{"formula": "WCo2Ru", "sg": "P4/mmm", "xc": "r2SCAN meta-GGA", "volume [Å³ per atom]": 12.5}
{"formula": "NdTa7O19", "sg": "P-6c2", "xc": "r2SCAN meta-GGA", "volume [Å³ per atom]": 12.4, "measured": "volume 12.38 Å³/atom (diffraction)"}
{"formula": "LiCdCoF6", "sg": "C2/c", "xc": "r²SCAN+U", "volume [Å³ per atom]": 11.9}
{"formula": "Sr3NiZn2", "sg": "Pnma", "xc": "r2SCAN meta-GGA", "volume [Å³ per atom]": 29.9}
{"formula": "Sr2CaRuO6", "sg": "Fm-3m", "xc": "r2SCAN meta-GGA", "volume [Å³ per atom]": 13.8}
{"formula": "LaScNi2As2", "sg": "P-3m1", "xc": "r2SCAN meta-GGA", "volume [Å³ per atom]": 18.0}
{"formula": "Ba2Pt3AuSn4", "sg": "P-4m2", "xc": "r2SCAN meta-GGA", "volume [Å³ per atom]": 24.7}
{"formula": "La3Mg", "sg": "P4/mmm", "xc": "r2SCAN meta-GGA", "volume [Å³ per atom]": 34.3}
{"formula": "YScAu2Ge2", "sg": "P3m1", "xc": "r2SCAN meta-GGA", "volume [Å³ per atom]": 19.8}
{"formula": "FePd3Cu", "sg": "Cmcm", "xc": "r2SCAN meta-GGA", "volume [Å³ per atom]": 13.8}
{"formula": "Hf3B2Bi", "sg": "P63/mmc", "xc": "r2SCAN meta-GGA", "volume [Å³ per atom]": 17.6}
{"formula": "Zr2MoCu", "sg": "Fm-3m", "xc": "r2SCAN meta-GGA", "volume [Å³ per atom]": 17.9}